Simulation summary

Task: estimate the BEEF-vdW result for KUCuS₃ (Cmcm, orthorhombic) (ε_[001] = +1.5%, uniaxial).
Answer: density of states N(E) averaged over approximately EF ± 0.4 eV 0.639 states/eV per atom, spin polarization near the Fermi level 99.68 % and largest single-site spin moment (m_max) 2.065 Bohr magnetons

Q: What does PBEsol give for AuNi4 (Immm)?
A: The E_form is 0.08 eV atom⁻¹.

Task: estimate the HSE06 result for LaCdIn₂Al₄ (P4/mmm, tetragonal) (ε_[110] = +3%, uniaxial).
Answer: theoretical band gap 0.00 eV

Q: What does LDA give for C6H14Te5 (C2) (at 3 GPa)?
A: The electron effective mass is 0.73 m_e.

Q: What does HSE06 give for Sr₂MoCdO₆ (Fm3̄m, cubic) (remark: doubtful)?
A: The direction-averaged hole mass mh (harmonic mean) is 0.608 m_e.

Q: What does HSE12 give for Ti₂ZrRuN₄ (P6̄m2, hexagonal) (under 9 GPa pressure)?
A: The volume is 10.0 Å^3/atom.

Task: estimate the PBEsol result for Au₂GeS₃ (Imm2, orthorhombic).
Answer: volume 21.6 Å^3/atom

Task: estimate the HSE06 result for MgAu₂SiS₄ (I4̄2m, tetragonal).
Answer: volume 21.3 Å^3/atom

Task: estimate the PBEsol result for Zn2Cd2S2SeTe (Ama2).
Answer: median of the energy distribution of optical transitions 4.859 eV and energy relative to the ordered C2 structure 17.21 meV atom⁻¹

Q: What does LDA give for MgSnS₂ (Pmm2, orthorhombic) (remark: doubtful: it includes the strain energy of another functional's geometry)?
A: The energy relative to the ordered Pmmm structure is 10.97 meV atom⁻¹.

Task: estimate the PBEsol result for MnFeZrGe₂ (I4̄m2, tetragonal).
Answer: net spin moment 0.73 μB/atom

Q: What does SCAN give for In₂Ga₂S₅Se (C2, monoclinic)?
A: The theoretical band gap is 0.48 eV.

Task: estimate the PET-OMat-S (machine-learned potential) result for Hf3Pt (Cmcm).
Answer: E_form -0.57 eV atom⁻¹

Q: What does LMBJ give for ordered PbS₀.₇₅Se₀.₂₅ (Amm2, orthorhombic)?
A: The electron effective mass is 0.28 m_e.

Measurements on La2O2S (P-3m1) find a volume of 19.70 Å³/atom (diffraction).
Q: What does r2SCAN give for hexagonal La2O2S (P-3m1)?
A: The volume is 19.8 Å^3/atom.

Q: What does PET-OMAD-S (machine-learned potential) give for K₂ZrBr₅Cl (I4mm, tetragonal)?
A: The E_form is -1.76 eV atom⁻¹.